With r²SCAN, we obtain for TaNi₃ (space group P2₁/m, no. 11) a volume of 12.0 A^3/atom. Experimentally, TaNi3 (Pmmn) has a volume of 12.22 Å³/atom (diffraction). Calculations on LiPN₂ (space group I4̄2d, no. 122) with r2SCAN+rVV10 yield a volume of 9.2 A^3/atom. In the lab, it shows a volume of 9.31 Å³/atom (diffraction). Calculations on RbRa₂Ta₃O₁₀ (space group Amm2, no. 38) with HSE06 yield a volume of 14.9 A^3/atom. With r²SCAN, we obtain for LiCoPdF6 (space group P42nm) a volume of 11.6 A^3/atom. Calculations on CaCoAsH (space group P4/nmm, no. 129) with r²SCAN yield a volume of 14.8 A^3/atom. Calculations on BaRu₂O₆ (space group F222, no. 22) with r2SCAN+rVV10 yield a volume of 13.5 A^3/atom. With r2SCAN+rVV10, we obtain for Sr₃Ni₄Pt₂Zn₆ (space group I4/mmm, no. 139) a volume of 17.9 A^3/atom. With r²SCAN, we obtain for CsCu₂AsO₄ (space group I4/mcm, no. 140) a volume of 20.9 A^3/atom. With r²SCAN, we obtain for O3-sodium cobalt oxide (space group R3̄m, no. 166) a volume of 9.3 A^3/atom. Calculations on LiEuF₃ (space group R3̄c, no. 167) with r2SCAN+rVV10 yield a volume of 11.2 A^3/atom. Calculations on CaLa₂Si₂ (space group P4/mbm, no. 127) with r2SCAN+rVV10 yield a volume of 27.4 A^3/atom. Calculations on NaTaSe₂ (space group P6₃/mmc, no. 194) with r2SCAN+rVV10 yield a volume of 19.9 A^3/atom. With r²SCAN, we obtain for Na₃TcO₄ (space group Pmn2₁, no. 31) a volume of 14.3 A^3/atom. Calculations on Pb₂(BO₃)Br (space group P321, no. 150) with r2SCAN+rVV10 yield a volume of 20.3 A^3/atom. Calculations on BaYCuS₃ (space group Cmcm, no. 63) with r2SCANh yield a volume of 23.1 A^3/atom. Calculations on BeAl2SiAs4 (space group I-42m) with r2SCAN+rVV10 yield a volume of 20.8 A^3/atom.